Simulation summary

MS2 run on face-centered cubic Zr, (001) face, 11.2 Å thick finished: density of states within about 0.2 eV of the Fermi energy = 1.776 states/eV per atom
PBEsol run on Si5C3, 2D slab finished: ionization potential = 4.88 eV
WC run on Fe3Al2Si3 (P-1), Bi substituting for Si (11-fold site), 1 out of 12 finished: net μ_spin per cell = 1 μB, maximum spin magnetic moment on a single atom = 0.367 μB
PBEsol run on half-Heusler MnPtSn (F-43m) finished: lattice parameter along the a axis = 6.119 Å [experiment: a = 6.264 Å (polycrystal)]
LDA run on KAuCl4 (I4/mcm), (100) face, 7.1 Å thick finished: specific surface energy = 0.17 J m⁻²
PBEsol run on PdNiSi2 (P2_1), (001) face, 13.9 Å thick finished: density of states within about 0.2 eV of the Fermi energy = 0.399 states/eV per atom
PBE run on TiBiAl2O6 (R3) finished: net magnetic moment μ = 0.10 μB/atom
PBE run on parkerite-type Pd3Bi2Se2 finished: density of states within about 0.4 eV of the Fermi energy = 0.342 states/eV per atom
PET-OMAD-S+D3(BJ) (machine-learned potential) run on Sn2GeSe6 (P-31m) finished: volume = 22.5 Å^3/atom
SCAN run on Al5BP6 (Cm), neutral H interstitial defect, 36 atoms per supercell, pure elements as reference (remark: doubtful: it includes the strain energy of another functional's geometry) finished: formation energy = 0.10 eV
PBEsol run on AuSn4, (001) film, about 10 Å thick, with Pd for the outermost Sn finished: WF = 4.56 eV
PBEsol run on orthorhombic BaBr2 (Pnma) finished: volume = 33.1 Å^3/atom [experiment: volume = 33.90 Å³/atom (diffraction)]
r²SCAN run on CsI, thin (110)-oriented layer, ~10 Å thick, outermost Cs replaced by Rb finished: conduction band minimum below the vacuum level = 1.61 eV
PBE run on SrPbTi2O6 (Fm-3m) (remark: doubtful) finished: conduction-band effective mass = 0.63 m_0
PBE+D3 run on Cd2ZnS2Se (I-4m2), (100) face, 8.1 Å thick finished: ionization potential = 5.68 eV
LDA run on CdGa4As4S (R3m) (remark: doubtful: it includes the strain energy of another functional's geometry) finished: formation energy per atom = -0.39 eV per atom
r²SCAN run on rhombohedral In2O3 finished: theoretical lowest direct bandgap = 1.815 eV [experiment: In2O3 (cubic, Ia-3): band gap = 2.8 eV (direct)]
HSE06@PBE run on SiHfO4 (P4/nbm), (100) face, 5.0 Å thick finished: ionization potential = 8.75 eV
TPSS run on orthorhombic GeS, 2D slab, 1 monolayer finished: ionization potential = 4.97 eV [experiment: GeS (orthorhombic (GeS-type, Pnma)): ionisation energy = 5.7 eV (photoemission)]
MS2 run on TaMoS2Se2 (Cm), 2D slab, 1 monolayer finished: density of states within about 0.2 eV of the Fermi energy = 0.505 states/eV per atom
r²SCAN run on NbWS2Te2, 2D slab finished: WF = 5.70 eV
PBE+D3(BJ) run on VF4 (P21/c), sheet, 2 layers finished: conduction band minimum below the vacuum level = 7.02 eV
PBEsol run on bcc Mo, (001) face, 9.5 Å thick (remark: doubtful: it includes the strain energy of another functional's geometry) finished: specific surface energy = 3.54 J m⁻² [experiment: Mo (Im-3m): mean surface energy = 2.6 J/m²]
r²SCAN run on Si2CGe (P63mc), N substituting for C, 1 in 8 (remark: doubtful: it includes the strain energy of another functional's geometry) finished: energy of substitution = 0.11 eV
HSE06 run on rock-salt ZnO (Fm-3m), (110) surface, 9.0 Å film finished: theoretical E_g = 1.55 eV [experiment: bulk ZnO (wurtzite): band gap = 3.44 eV (direct, T up to about 10 K)]
r²SCAN run on ordered Ge1.5Si1.5N4 (P31c), neutral N vacancy (next to 1 Ge and 2 Si), supercell size: 28 atoms finished: net μ_spin per cell = 1 μB, maximum spin magnetic moment on a single atom = 0.207 μB
PET-OMat-S+D3(BJ) (machine-learned potential) run on Zr2Pt2GeSi (R3m) finished: G_Hill = 63.07 GPa, Young's modulus (Voigt–Reuss–Hill average) = 167.4 GPa, elastic stiffness c11 = 251.4 GPa, elastic stiffness c12 = 120.9 GPa, elastic stiffness c13 = 111.5 GPa, elastic stiffness c33 = 259.1 GPa
MACE-MPA-0 (machine-learned potential) run on La2HfZrO7 (Imma) finished: bulk modulus B_0 = 167 GPa
r2SCAN+SOC run on ordered In0.5Ga0.5Te (R-3m), (11-20) face, 6.3 Å thick finished: WF = 4.39 eV
SevenNet-0 (machine-learned potential) run on Fe2CoNi (Pmmm) finished: G_Hill = 49.95 GPa, Young's modulus (Voigt–Reuss–Hill average) = 136.0 GPa
LDA run on C1b NiMnSb, (110) face, 10.3 Å thick finished: WF = 4.46 eV
PBEsol run on monoclinic In2Ge2O7, (110) face, 5.2 Å thick finished: specific surface energy = 0.97 J m⁻²